Computed values

When monoclinic Sc2GeSiO7 (Cm) is calculated with HSE06, the calculated E_g is 6.5 eV.
We ran MACE-MPA-0 (machine-learned potential) on the (0001) facet of hexagonal Lu2O3 (film thickness 11.5 Å) and found that its surface energy σ is 0.7 J/m².
We ran AM05 on Pb substituting for Cu (site 1 of 3) in AgCu8N3 (Cmmm) (1 in 16) and found that its calculated energy gap between occupied and unoccupied states is 0.000 eV.
When a two-dimensional (2D) nanosheet of 2H-WSSe (2L) is calculated with LDA, the calculated E_g (direct) is 1.210 eV. In experiments on WSSe (alloy, P63/mmc), the optical gap is 1.77 eV (1 layer, micro-photoluminescence peak).
We ran r2SCAN+D3(BJ) on In(Al) (4-fold site) in tetragonal Al4Sr (I4/mmm) (1 out of 20) and found that its density of electronic states g(E) within roughly 0.4 eV on either side of the Fermi level is 0.249 states/eV per atom.
We ran optB88-vdW on monoclinic Ta3HfO8 (C2/m) and found that its formation enthalpy is -3.1 eV/atom.
We ran AM05 on the (10-10) facet of hexagonal TaN (P-62m) (film thickness 12.0 Å) and found that its E_vac − E_F is 3.9 eV. In the lab, TaN (phase not stated) shows a work function of 4.3 eV (film, approximate, gate metal).
When a two-dimensional (2D) nanosheet of Ta3Te4S2 is calculated with PBEsol, the calculated E_g is 0.0 eV.
When Si substituting for Sb in In4SbP3 (P-43m) (1 in 4) is calculated with r2SCAN, the unit-cell edge length a is 6.034 angstrom, the ⟨d_NN⟩ (dopant site, 4-fold coordination) is 2.543 angstrom and the per-atom volume change ΔV/V_0 is -1.621 %.
When ZrTiN2 (P-6m2) is calculated with r2SCAN, the density of electronic states g(E) within roughly 0.4 eV on either side of the Fermi level is 0.299 states/eV per atom.
We ran LDA on the (101) surface of tetragonal TlInSe2 (I4/mcm) (10.4 Å film) (remark: doubtful: it includes the strain energy of another functional's geometry) and found that its surface energy σ is 0.6 J/m².
When the (010) facet of monoclinic Ga2AlIn3P3As3 (Cm) (film thickness 12.2 Å) is calculated with r2SCAN+D3(BJ) (remark: doubtful: it includes the strain energy of another functional's geometry), the surface energy σ is 0.7 J/m².